Within GGA-PBEsol, FeCo3Au3 (R3m) is found to have a net magnetic moment μ of 1.13 μB per atom.
Within HSE, MnAl2PbO6 (manganese aluminum lead oxide) (R3, #146) (remark: not the ground state) is found to have a net magnetic moment μ of 0.30 μB per atom.
Within MS-PBEl, the Nb-Mo-Co-Al compound NbMoCo3Al3 (Pmm2, #25) is found to have a net magnetic moment μ of 0.54 μB per atom.
ilmenite NiTiO3 (R-3) was studied in GGA-PBEsol, where its net magnetic moment μ equals 0.00 μB per atom. Experiment gives it a saturation moment per atom of 0.446 μB (in a saturating field, 1.5 K, pulsed-field magnetisation).
Within PBEsol+SOC, the Ru-Co-Cu-Al compound RuCoCuAl (P4mm, #99) (+6.75% shear strain between [001] and [110]) is found to have a net magnetic moment μ of 0.39 μB per atom.
IrSi4O10 (P4/ncc, #130) was studied in r2SCAN+D3(BJ), where its net magnetic moment μ equals 0.20 μB per atom.
EuHCl (P4/nmm, #129) was studied in PBEsol+U, where its net magnetic moment μ equals 2.33 μB per atom.
Mn2NiZnC (manganese nickel zinc carbide) (P4/mmm, #123) (spins up-up-down) was studied in AM05, where its net magnetic moment μ equals 0.27 μB per atom.
SrInVF6 (strontium indium vanadium fluoride) (P312, #149) was studied in GGA-PBEsol, where its net magnetic moment μ equals 0.22 μB per atom.
Within HSE, BaCu3O4 (barium copper oxide) (Cmmm, #65) (+2.25% uniaxial strain along [001]) (remark: doubtful) is found to have a net magnetic moment μ of 0.12 μB per atom.
Within HSE, TbTe (terbium telluride) (Fm-3m, #225) is found to have a net magnetic moment μ of 3.10 μB per atom.
Within WC, Co2InGe (cobalt indium germanide) (Fm-3m, #225) is found to have a net magnetic moment μ of 0.33 μB per atom.
CrCo2PdN (chromium cobalt palladium nitride) (P4/mmm, #123) was studied in HSE, where its net magnetic moment μ equals 1.33 μB per atom.
the Eu-In-Bi compound Eu2InBi5 (I4/mmm, #139) was studied in GGA-PBEsol (remark: not the ground state), where its net magnetic moment μ equals 1.70 μB per atom.
Within MN15-L, MnGeN2 (R-3m, #166) (remark: not the ground state) is found to have a net magnetic moment μ of 0.00 μB per atom.
Within LAK, the Co-Mo compound Co5Mo3 (P4/mmm, #123) (remark: not the ground state) is found to have a net magnetic moment μ of 1.03 μB per atom.
O (P42/mnm, #136) was studied in r2SCAN+D3(BJ), where its net magnetic moment μ equals 1.00 μB per atom.
Within r²SCAN, B2 CoSi (+0.5% uniaxial strain along [111]) is found to have a net magnetic moment μ of 0.46 μB per atom.
V2TaC2 (vanadium tantalum carbide) (C2/c, #15) (on the lattice of Zr2TaC2) was studied in BEEF-vdW, where its net magnetic moment μ equals 0.17 μB per atom.
the Ir-Mn compound IrMn (P4/mmm, #123) (+1% biaxial strain in the (001) plane) was studied in r²SCAN, where its net magnetic moment μ equals 0.00 μB per atom.
Within LDA, HfZrMoSe6 (hafnium zirconium molybdenum selenide) (R3, #146) is found to have a net magnetic moment μ of 0.00 μB per atom.
Within PBEsol+SOC, Pd2Ni (I4/mmm) (spins ferromagnetic) is found to have a net magnetic moment μ of 0.48 μB per atom.
Within GGA-PBEsol, the Fe-Pt-Al compound Fe3Pt12Al (P4/mmm, #123) (+1.5% biaxial strain in the (001) plane) is found to have a net magnetic moment μ of 0.29 μB per atom.
the Ti-Ta-Fe-Co compound TiTaFeCo (F-43m, #216) (-3% biaxial strain in the (001) plane, other dimensions held) was studied in GGA-PBEsol, where its net magnetic moment μ equals 0.36 μB per atom.